DFT results

According to SOGGA11, TiZrHfTe6 [P3m1, trigonal] has a mean density of states in a window of roughly ±0.4 eV centred on EF of 0.383 states/eV per atom. According to PBEsol, Sn4Si2Ge5N [Cm] (close pair) has a mean density of states in a window of roughly ±0.4 eV centred on EF of 0.177 states/eV per atom. At the rev-vdW-DF2 level, Ta substituting for W in WCrCo2 [P4/mmm] (1 in 8) shows a mean density of states in a window of roughly ±0.4 eV centred on EF of 0.935 states/eV per atom. At the r2SCAN+SOC level, YLaMg4 [F-43m, cubic] shows a mean density of states in a window of roughly ±0.4 eV centred on EF of 0.928 states/eV per atom. According to HSE06, Y4Ir7Ge6 [Im-3m] has a mean density of states in a window of roughly ±0.4 eV centred on EF of 0.288 states/eV per atom. According to TM, the point defect Ga_Si (site 1 of 8) in GeSi8C [R3m, rhombohedral] (1 in every 32 substituted) has a mean density of states in a window of roughly ±0.4 eV centred on EF of 0.102 states/eV per atom. At the PBEsol level, Al5InN5P [Cm, monoclinic] shows a mean density of states in a window of roughly ±0.4 eV centred on EF of 0.030 states/eV per atom. At the HISS level, the neutral point defect V_Mg in Pd2Mg4Sr [P4_2/mnm, tetragonal] (28 atoms per supercell) shows a mean density of states in a window of roughly ±0.4 eV centred on EF of 0.367 states/eV per atom. At the r2SCAN+SOC level, the neutral point defect V_Si in Rh4YSi2 [P4_2/mnm, tetragonal] (28 atoms per supercell) shows a mean density of states in a window of roughly ±0.4 eV centred on EF of 0.687 states/eV per atom. At the PBEsol level, Zr6NO [P-31c, trigonal] shows a mean density of states in a window of roughly ±0.4 eV centred on EF of 0.712 states/eV per atom. According to PBEsol, the point defect Al_Sn (site 2 of 2) in ordered Sn0.25Si0.75 [P3m1, trigonal] (1 in every 8 substituted) has a mean density of states in a window of roughly ±0.4 eV centred on EF of 0.113 states/eV per atom. According to r2SCAN, In2Pd3La [P6_3/mmc, hexagonal] has a mean density of states in a window of roughly ±0.4 eV centred on EF of 0.517 states/eV per atom. According to r2SCAN, a neutral S vacancy (site 2 of 3) in Y6BS5 [C2/m] (36-atom cell) has a mean density of states in a window of roughly ±0.4 eV centred on EF of 0.331 states/eV per atom. According to OFR2, Ga substituting for Zn in Sc3ZnAl2 [P4/mmm] (1 in 4) has a mean density of states in a window of roughly ±0.4 eV centred on EF of 0.538 states/eV per atom. According to PBEsol, Au2Nb5 [I4/mmm, tetragonal] has a mean density of states in a window of roughly ±0.4 eV centred on EF of 0.903 states/eV per atom. According to r2SCAN, Ge2Si5C [P3m1, trigonal] has a mean density of states in a window of roughly ±0.4 eV centred on EF of 0.064 states/eV per atom. At the BEEF-vdW level, the neutral point defect V_Ni in Al2Ni3Ca [P6/mmm, hexagonal] (36 atoms per supercell) shows a mean density of states in a window of roughly ±0.4 eV centred on EF of 0.459 states/eV per atom. At the r2SCAN-L level, the point defect Zn_Ag in AgAu4 [I4/m, tetragonal] (x_Zn = 25%) shows a mean density of states in a window of roughly ±0.4 eV centred on EF of 0.284 states/eV per atom. According to TM, the neutral point defect Hf_W (site 1 of 2) in TiW2HfO8 [Imm2, orthorhombic] (36 atoms per supercell) has a mean density of states in a window of roughly ±0.4 eV centred on EF of 0.311 states/eV per atom. According to rMS-RPBEl, Fe2P [Pnma, orthorhombic] has a mean density of states in a window of roughly ±0.4 eV centred on EF of 0.800 states/eV per atom, a spin polarization near the Fermi level of 2.59 % and a maximum site-projected spin moment of 1.578 μB. When Fe2P (P-62m) is measured, the ordered moment is 0.92 μB (single crystal, for Fe, 77 K, polarized neutron diffraction at liquid-nitrogen temperature). At the SOGGA level, Ca2Sr5 [C2/c, monoclinic] shows a mean density of states in a window of roughly ±0.4 eV centred on EF of 1.555 states/eV per atom. According to rVV10, the point defect Al_Se (site 2 of 3) in ZrSe3 [P2_1/m, monoclinic] (1 in every 24 substituted) has a mean density of states in a window of roughly ±0.4 eV centred on EF of 0.196 states/eV per atom. At the HSE06 level, Y2CuNi3Ge4 [P-4m2] shows a mean density of states in a window of roughly ±0.4 eV centred on EF of 0.317 states/eV per atom. According to PBEsol, Al5Ni3Co2 [P4/mmm, tetragonal] has a mean density of states in a window of roughly ±0.4 eV centred on EF of 0.524 states/eV per atom.